PBEsol run on Fe₃Ni₅ (Pmm2, orthorhombic) finished: electronic density of states near the Fermi level (within about 0.2 eV) = 1.001 states/eV per atom, spin polarization around the Fermi energy = -65.88 %, largest on-site spin moment = 2.704 μ_B
LDA run on ZrS (P4/nmm, tetragonal), +1% biaxial strain in the (100) plane finished: electronic density of states near the Fermi level (within about 0.2 eV) = 0.581 states/eV per atom, mean carrier speed at the Fermi energy = 5.749 10⁵ m/s, strain-induced change in total energy = 2.339 meV/atom, average in-plane stress (tensile positive) = 1.870 GPa
LDA run on cuprite Cu₂O finished: average volume per atom = 12 Å³ per atom [experimental value: volume 12.97 Å³/atom (diffraction)]
PBE run on LuIn2Ge (P4/mmm) finished: average volume per atom = 23 Å³ per atom
r2SCAN run on inverse Heusler Mn₂CoAl (remark: doubtful) finished: average volume per atom = 13 Å³ per atom
PBEsol run on In₂GeHfO₇ (Cm, monoclinic) finished: lattice parameter a = 6.680 angstrom, b lattice parameter = 8.908 angstrom, c = 5.280 angstrom, density ρ = 6.382 g/cm³, mean NN distance = 1.888 angstrom, β angle of the conventional unit cell = 101.0 °
PBEsol run on RbCdBr₃ (Pm3̄m, cubic) (remark: without LO-TO splitting) finished: highest-frequency Γ mode without LO–TO splitting = 163 cm⁻¹
PET-OMAD-S (machine-learned potential) run on Nb2O5 (Cmmm), -1% uniaxial strain along [001] finished: average volume per atom = 14 Å³ per atom [experimental value: unstrained Nb2O5 (C2/c): volume 11.91 Å³/atom (diffraction)]